Formula & Symmetry & System & Functional & Remark & Result & experiment \\
\hline
Sr8Cu15AuO16 & C2/m & NM calculation & HSE06 & - & ΔHf -1.42 eV atom⁻¹ & - \\
Fe3AlSi2 & P4/mmm & - & PBEsol & - & modulus of rigidity 144 GPa; elastic modulus 360 GPa & - \\
scandium oxysulfide (Sc2O2S) & P63/mmc & - & G₀W₀@r2SCAN & - & calculated direct bandgap Eg,dir (G0W0 with SOC) 4.34 eV; calculated difference between the direct and fundamental band gaps (G0W0+SOC) 0.46 eV & - \\
κ-gallium oxide & Pna21 & - & r²SCAN & - & modulus of rigidity 77 GPa; elastic modulus 205 GPa & Ga2O3 (Pna21): Young's modulus 256.1 GPa (film, (001) face, nanoindentation); Ga2O3 (β, C2/m): shear modulus 88 GPa (Voigt average from measured single-crystal stiffnesses) \\
Mg24Zn4Ni3SnO32 & I4/mmm & (100)-oriented surface & r²SCAN & may be polar & surface energy σ 0.88 J/m^2 & - \\
Ti5Si4 & P41212 & Nb in dilute solid solution & r²SCAN & - & dilute heat of solution of Nb -1.08 eV; E_sol(Nb) at the solubility limit -0.05 eV; Nb solute misfit volume ΔV -0.3 Å3 & - \\
Ga2SbSe & P4/mmm & (101)-oriented surface & r2SCAN+rVV10 & perhaps lowered by a distortion & surface energy σ 0.48 J/m^2 & - \\
argyrodite-type Ag7AsS6 & - & - & r²SCAN & - & mass density 5.85 g/cm3; formation energy ΔEcp relative to the most competing phases -10 meV atom⁻¹; atomization energy per atom 3.06 eV atom⁻¹ & density 5.96 g/cm³ (billingsleyite) \\
Li2MgSiSe4 & Pmn21 & (110)-oriented surface & r²SCAN & - & surface energy σ 0.31 J/m^2 & - \\
ScAlCO & R-3m & - & HSE06 & - & calculated band-gap energy 1.19 eV & - \\
RbAu2Bi4 & P42/mnm & - & r2SCAN+rVV10 & - & compression modulus 53 GPa & - \\
Dy3Ag3As4 & I-43d & - & r²SCAN & - & ΔHf -0.77 eV atom⁻¹ & - \\
ScB3O6 & C2 & - & r²SCAN & - & ΔHf -2.88 eV atom⁻¹ & - \\
HfCoZn & Imma & (011)-oriented surface, slab: large & r²SCAN & - & F adsorption energy (r2SCAN) -3.143 eV & - \\
Sc2Co21B6 & Fm-3m & (111)-oriented surface & the study of adsorption in BEEF-vdW (on RPBE's structures) & - & BEEF-vdW ensemble uncertainty in the O adsorption energy 0.22 eV & - \\
Cu2Au6Ga & P42/mnm & - & r²SCAN & - & average volume per atom 15.9 Å³ per atom & - \\
CuHf6N4 & R-3m & - & r²SCAN & - & compression modulus 209 GPa & - \\
Sc2RuAu & Fm-3m & - & r2SCAN+rVV10 & - & magnetic moment per atom 0.00 μB/atom & - \\
LaLu7Bi8O32 & I4 & (211)-oriented surface & r²SCAN & may be polar & surface energy σ 1.15 J/m^2 & - \\
gallium arsenate (GaAsO4) & C2221 & - & r2SCAN+rVV10 & - & magnetic moment per atom 0.00 μB/atom & - \\
titanium orthosilicate (TiSiO4) & F-43m & B interstitial & r²SCAN & - & change in cell volume induced by one extra boron atom -132.5 Å3; total magnetic moment of the cell with one extra B atom relative to the pristine cell 1 μB & - \\
Ba6La2In4O15 & Cc & - & r²SCAN & - & average volume per atom 17.5 Å³ per atom & - \\
Nb18Al6C12O & P-62m & NM calculation & r²SCAN & - & average volume per atom 13.2 Å³ per atom & - \\
orthorhombic SrSnO3 & Pnma & - & HSE06 & - & average volume per atom 13.2 Å³ per atom & volume 13.07 Å³/atom (diffraction) \\